First-principles data

Calculations on zinc selenide (ZnSe) with DFT (PBE) yield a CBM effective mass of 0.09 m_0. Experimentally, it has an electron mass of 0.13 m_e.